## NbTaP2O10 (space group P4mm)
DFT-PBE results
bulk modulus: 99 GPa

## GaAlH6 (space group Imma)
PBE+D3 results
volume: 11.9 Å³/atom

## Si2CGe (space group P3m1)
DFT (LDA) results
density of states within about 0.2 eV of the Fermi level: 0.263 states/eV per atom

## Ba3Si4 (space group P42/mnm)
revPBE results
remark: doubtful: it includes the strain energy of another functional's geometry
formation energy: -0.40 eV/atom
measured: formation enthalpy = -354.9 kJ/mol (powder, Knudsen effusion vapour pressures)